First-principles data

LaNi₂PtB (011) surface (space group Imma), nonmagnetic calculation / r2SCAN / work function φ 3.29 eV
rocksalt MgSe / r2SCAN+rVV10 / magnetization M 0.00 Bohr magnetons per atom
Sr₂Ta₅O₉ (space group P4/mmm) / r2SCAN+rVV10 / density 9.94 g/cm3 / formation energy with respect to competing phases 32 meV/atom / cohesive energy Ec 7.32 eV per atom / electronic density of states at the Fermi level N(EF) 0.13 per eV per atom
double perovskite Ba₂MgWO₆ / HSE06 / calculated energy band gap 4.34 eV
SrSiTeO6 (space group P312) / r2SCAN / magnetization M 0.00 Bohr magnetons per atom
Gd2WO6 (space group P212121) / r2SCAN+rVV10 / bulk modulus 146 GPa
PbMg₇Sb₈F₄₀ (space group P1) / HSE06 / calculated SOC-corrected band gap 5.47 eV
InNb3O9 (space group P21), neutral Nb vacancy / r2SCAN / total magnetic moment change ΔM upon vacancy formation 1 Bohr magnetons
Sb₄Se₃S₃ (space group Pmc2₁), Pᵢ / the study of a defect (r2SCAN+rVV10, against HSE06's band edges) / defect formation enthalpy at mid-gap EF under the growth conditions most favourable to the defect 0.71 eV / interstitial E_f at EF = Eg/2 (elemental chemical potential) 0.71 eV
Mg₄TeSe₂S (space group P4̄m2), P_Se / the study of a defect (r2SCAN+rVV10, along one configuration coordinate) / FWHM of the defect emission band at 300 K 0.42 eV / defect electron-phonon coupling strength (Huang-Rhys S) 16.3
CrCd₁₆Sn₁₅As₂₄P₈ (space group P1) / r2SCAN+rVV10 / shear modulus of elasticity 26 GPa / E 69 GPa
LiNiSb2 (space group P-3m1) / r2SCAN / magnetization M 0.00 Bohr magnetons per atom
RbK3(SeO3)2 (space group P-3) / G0W0 from r2SCAN / calculated difference between the direct and fundamental G0W0 band gaps without excitonic effects 0.27 eV
YSc₂Mg₂ (151) surface (space group Cmcm) / r2SCAN / work function φ 3.59 eV
Sr7Cu16ZnO24 (space group Cm) / r2SCAN+U / formation energy -1.49 eV per atom
Al₄CO₄ (space group Cmc2₁) / r2SCAN+rVV10 / average volume per atom 12.3 Å³/atom; vs experiment: volume 12.46 Å³/atom (diffraction)
TmPd2Si (space group Pnma), (110) surface / r2SCAN / surface energy 1.48 J/m²
Sc3GaN2 (space group P63/mmc), (10-11) surface / LDA / surface energy 1.74 J/m²
1T-SiTe₂ (0001) surface (space group P3̄m1) / r2SCAN / meta-GGA (r2SCAN) adsorption energy for *H 0.60 eV
Mn₅Fe (112̄0) surface (space group P3̄m1) / r2SCAN / work function φ 4.44 eV
Y₅Mo₂O₁₂ (112̄) surface (space group C2/m) / RPBE (remark: on (11−2), O next to Y, H to O and Y) / activation barrier Ea for H₂O(ads) dissociation calculated with the RPBE functional 0.04 eV
BiSbS₃ (space group Pnma), Cl_S / the study of a defect in HSE06 (with r2SCAN+rVV10's lattice and size correction) / EC − ED (HSE06) 0.24 eV / EA − E_VBM of the defect (HSE06) 1.53 eV / deepest defect transition level measured from the nearer of the VBM and CBM (HSE06) 0.24 eV
monoclinic Ag₂CO₃ / HSE06 / average volume per atom 13.7 Å³/atom; vs experiment: volume 12.57 Å³/atom (diffraction)
BaSrSb₃ (210) surface (space group Pnna) / r2SCAN+rVV10 / work function φ 3.12 eV
AgAl2AsSe2 (space group I-4m2) / r2SCAN+rVV10 / average volume per atom 23.8 Å³/atom
Ni6GaSi (space group P4/mmm), (112) surface / r2SCAN / meta-GGA (r2SCAN) adsorption energy for *H -0.93 eV / meta-GGA (r2SCAN) adsorption energy for *S -1.99 eV / r²SCAN adsorption energy difference ΔE_H* − ΔE_S* 1.06 eV
chalcopyrite CuInTe₂ / r2SCAN+rVV10 / average sound velocity vm 2.10 km/s / highest acoustic velocity v_max over all propagation directions 3.91 km/s / min. single-crystal sound speed (all directions) 1.48 km/s / acoustic impedance Z (polycrystal) 22.1 MRayl / Cahill–Watson–Pohl κL,min at T = 300 K 0.42 W m⁻¹ K⁻¹; vs experiment: mean speed of sound 2.072 km/s (polycrystal, 295 K, Debye average of ultrasonic pulse-echo speeds)
Ag₃ScCl₆ (space group R3̄) / HSE06 / calculated lowest direct bandgap 4.35 eV
Ca2Pt7AlAs3 (space group I-4m2) / r2SCAN / magnetization M 0.00 Bohr magnetons per atom
LiFeO₂ (100) surface (space group P4₁2₁2) / r2SCAN+U / surface energy 1.05 J/m²
FeAlSi₂ (space group Cmcm) / PBEsol / shear modulus of elasticity 93 GPa / E 234 GPa
CaFe₃Ti₄O₁₂ (space group Im3̄) / r2SCAN+U (on a learned potential's structures, which DFT didn't relax again where its forces were small, with any size correction from that potential's own relaxations) (remark: here with no correction for the supercell's size) / Em (H_i, lowest-barrier path) 0.392 eV